formula	space group	system	method	remark	result	experimental value
Lu2IrAgBi2	#160	Ru replacing Ir, 1 in 4	SevenNet-0 (machine-learned potential)	-	substitution energy 0.7 eV	-
AuO2	-	(001) thin film, about 7 Å thick, with Ag for the outermost Au	GGA-PBEsol	-	work function 6.6 eV	-
Na2HgO2(110) surface	#139	9.8 Å film	GGA-PBE	-	mean distance to the nearest neighbour 2.145 Å; distance between the film's outermost nuclei 7.548 Å; shortest distance between two atoms 2.008 Å	-
Cd2SiGeAs4	I-4	-	LDA	doubtful: the gap is so narrow that the bands may be inverted	hole mass (harmonic mean over directions) 0.048 m_e	-
ordered GaSb0.25As0.5P0.25	#111	-	GGA-PBEsol	-	formation energy -0.3 eV per atom	-
KCl(001) surface	-	6.2 Å film	r²SCAN	doubtful: it includes the strain energy of another functional's geometry	surface energy 0.1 J/m²	surface energy 0.11 J/m² (single crystal, (001) face, 298 K, in air, cleavage)
In3AsP2	#36	-	GFN1-xTB (tight binding)	-	shear modulus (Hill average) 21.09 GPa; Young's modulus (Hill average) 56.91 GPa; highest zone-centre vibration of the computed cell 340.6 cm⁻¹; Poisson's ratio (Hill average) 0.349; Vickers hardness (empirical estimate) 3.185 GPa; longitudinal speed of sound in a polycrystal 4.297 km/s	-
Zr2NbN3	P-3m1	(10-10) surface, 8.3 Å film	optB88-vdW	-	density of states within about 0.2 eV of the Fermi level 0.566 states/eV per atom	-
Sr2MgH6(10-10) surface	#164	18.7 Å film	r2SCAN+D4	doubtful: it includes the strain energy of another functional's geometry	surface energy 0.8 J/m²	-
ordered Hf0.5Ti0.5O2(100) surface	#51	5.8 Å film	GGA-PBE	doubtful: it includes the strain energy of another functional's geometry	surface energy 0.9 J/m²	-
GaTe	-	As replacing Te in a sheet, 1 in 18	HSE	doubtful	net spin moment of the cell 1 μB	-
rock-salt BaSe(001) surface	-	6.6 Å film	HSE06@PBE	-	theoretical band gap 3.0 eV	bulk BaSe (Fm-3m): band gap 3.58 eV
InAlAs2	R3m	Ge substituting for In, under -1.2% of biaxial strain in the (0001) plane ({111} on the underlying cubic axes), 1 in 7	PET-OMAD-S (machine-learned potential)	-	substitution energy 0.4 eV	-
Zr4Ni3PdSn4	#215	-	r²SCAN	-	electron effective mass 0.55 electron masses	-
Ta2O5	#65	-	GGA-PBE	-	lattice constant a 3.871 Å; lattice constant b 13.15 Å; lattice constant c 3.891 Å; density 7.410 g/cm³; mean distance to the nearest neighbour 1.949 Å; shortest distance between two atoms 1.915 Å	Ta2O5 (α, orthorhombic (low)): density 8.3 g/cm³
ordered GaTe0.25Se0.25S0.5	#8	atomically thin sheet, 2 layers	LDA	-	hole mass (harmonic mean over directions) 0.204 m_e	-